Calculated properties

The Au_Rh defect in Li2RhGa (F-43m, #216) (1-in-8 replacement) was studied in SCAN, where its density of states within about 0.4 eV of the Fermi level equals 0.330 states/eV per atom.

Within PET-MAD-S 1.6 (machine-learned potential), a (110)-oriented surface of CaF2 (Fm-3m, #225) (thickness t = 9.4 Å) is found to have a surface energy of 0.76 J/m². As measured, CaF2 (fluorite, Fm-3m) has a surface energy of 0.45 J/m² (controlled cleavage).

Within GGA-PBEsol, a film with its surfaces parallel to the (110) planes of IrAl (approximately 11 Å thick, with W on the outermost Al sites) is found to have a mean distance to the nearest neighbour of 2.577 Å, a height between the outermost atoms of 8.821 Å and a distance from a replaced site to the nearest atom of the rest of the film of 2.597 Å.

A (11-20)-oriented surface of B2NP (R3m, #160) (thickness t = 8.7 Å) was studied in MACE-MPA-0 (machine-learned potential), where its surface energy equals 0.61 J/m².

A (100)-oriented surface of CoPtGeSi (P21, #4) (thickness t = 4.8 Å) was studied in GGA-PBEsol, where its density of states within about 0.2 eV of the Fermi level equals 0.862 states/eV per atom.

Within AM05, the V_Sc^0 defect in rocksalt ScN (32-atom cell, N-rich growth conditions) (remark: doubtful: it includes the strain energy of another functional's geometry) is found to have a formation energy of 5.60 eV.

CsSeO4 (I41/amd) was studied in GGA-PBE (remark: doubtful: it includes the strain energy of another functional's geometry), where its formation energy equals -0.84 eV per atom.

Within GGA-PBEsol, the (10-11) surface of PbSb2O6-type SrSb2O6 (P-31m) (10.5 Å film) is found to have an ionization potential of 6.93 eV.

Within GGA-PBEsol, the P_C defect (next to 6 Ta) in Ta3TiC4 (Pm-3m, #221) (1-in-16 replacement) (remark: doubtful) is found to have a substitution energy of 2.36 eV.

PbGeCTe (R3m, #160) was studied in rev-vdW-DF2, where its density of states within about 0.2 eV of the Fermi level equals 0.242 states/eV per atom and its mean Fermi velocity equals 12.36 10⁵ m/s.

The V_O^0 defect (site 2 of 2) in Na2TaNbO6 (R3, #146) (periodic cell with 40 atoms) was studied in GGA-PBEsol (remark: doubtful: the moment doesn't fit the electron count, so bands are partly filled on this k-mesh), where its net spin moment of the cell equals 1.111 μB and its largest spin moment on one atom equals 0.285 μB.

Within MACE-MPA-0 (machine-learned potential), BaAlBTiO6 (R3, #146) (remark: doubtful: the cell and its end members may not have kept one structure) is found to have an energy of mixing from BaB2TiO6 and BaAl2TiO6 in the R-3 structure of 82.94 meV/atom.

Nb8CN5 (C222) was studied in PW91 (remark: doubtful: it includes the strain energy of another functional's geometry), where its formation energy equals -1.08 eV per atom.

Within HSE06@PBE, a free-standing 2D crystal of 3R-GaSe (2L) is found to have a calculated smallest direct gap of 2.256 eV. In experiments on GaSe (R3m), the band gap is 2.3 eV (film, doped, 3 layers, 77 K, Scanning tunnelling spectroscopy).

AlF3 (R-3m) was studied in LAK, where its volume equals 11.6 Å³ per atom. In the lab, AlF3 (R-3c) shows a volume of 10.90 Å³/atom (diffraction).

Within GGA-PBEsol, the Se_P defect (next to 3 B and 1 Ga) in GaBP2 (P3m1, #156) (+0.5% biaxial strain in the (0001) plane, 1/18 doping) is found to have a lattice constant a of 3.509 Å, a lattice constant c of 5.913 Å, a mean distance from the doped site to its 4 nearest neighbours of 2.375 Å and a change in volume per atom of 0.134 %.